Simulation summary

Formula; Symmetry; Method; Remark; net spin moment [μB/atom]; experiment
orthorhombic BiMn₂O₅; No. 55; vdW-DF2; in its own antiferromagnetic order; 0.00; -
hexagonal Mo₅Ge₃; No. 193; r²SCAN+rVV10; in its own antiferromagnetic order; 0.00; -
rhombohedral LiCa₃OsO₆; No. 167; r²SCAN+rVV10; in its own antiferromagnetic order; 0.00; -
rutile manganous fluoride; No. 136; r²SCAN0; in its own antiferromagnetic order; 0.00; -
rock-salt cerium(III) nitride; -; AM05; -; 0.00; -
hcp thulium; -; HSEsol; 4f moments left out; 0.64; saturation moment per atom = 7.14 μB
C14 YOs2; P63/mmc; HSE06; -; 0.10; -
rhombohedral nickelous carbonate; No. 167; RPBE; in its own antiferromagnetic order; 0.00; -
rock-salt chromium(III) nitride; No. 225; r²SCAN+D3; in its own antiferromagnetic order; 0.00; -
β-manganous sulfide; No. 216; LDA; -; 0.10; -
Ca2Fe2O5; Pnma; BLYP; in its own antiferromagnetic order; 0.00; -
columbite-(Mn) (manganese(II) niobate); -; PBE+D3; "D3 may have made this false; in its own antiferromagnetic order"; 0.00; -
spinel zinc manganese oxide; -; optB88-vdW; in its own antiferromagnetic order; 0.00; -
Co2Al5; P63/mmc; HSE06; -; 0.00; -
AlB2-type vanadium diboride; -; B3LYP; -; 0.00; -
inverse spinel magnesium ferrite; No. 74; optB88-vdW; -; 0.01; MgFe2O4 (spinel, Fd-3m): saturation moment per atom = 0.157 μB
A15 trivanadium silicide; No. 223; rev-vdW-DF2; -; 0.00; -
full-Heusler Co₂FeGa; -; revPBE+D3; -; 1.25; saturation moment per atom = 1.292 μB
orthorhombic dysprosium ferrite; -; PBE+U; "in its own antiferromagnetic order; 4f moments left out"; 0.00; -
D022 vanadium trialuminide; No. 139; HSE06; -; 0.00; -
fluorite-type titanium(II) hydride; -; PBEsol; -; 0.00; -
hexagonal Nd₃Ni₁₃B₂; No. 191; PBEsol; "in its own antiferromagnetic order; 4f moments left out"; 0.00; Nd3Ni13B2 (phase not stated): saturation moment per atom = 0.381 μB (4.2 K, at 9 T)
CsGdHgSe3; Cmcm; HSE06+D3; in its own antiferromagnetic order; 0.00; -
lacunar spinel AlV₄S₈; No. 216; PBE0; -; 0.54; -
Gd(NO3)(OH)2; P21; rev-vdW-DF2; in its own antiferromagnetic order; 0.00; -
beta-iron monoboride; No. 62; r²SCAN0; -; 1.50; saturation moment per atom = 0.56 μB (FeB type, bulk magnetic measurements)
L12 trinickel aluminide; -; revPBE+D3; -; 0.18; saturation moment per atom = 0.0575 μB (L12)
cubic EuIG; No. 230; r²SCAN+D3; -; 0.65; saturation moment per atom = 0.139 μB (garnet, 0 K)
PbFeO(BO3); Pnma; LAK; in its own antiferromagnetic order; 0.00; -
pseudo-hollandite TlCr₅Se₈; -; PBEsol; -; 0.21; -
BaGd2CuO5; Pnma; PBEsol; in its own antiferromagnetic order; 0.00; -
orthorhombic chromous orthosilicate; No. 70; PBE; in its own antiferromagnetic order; 0.00; -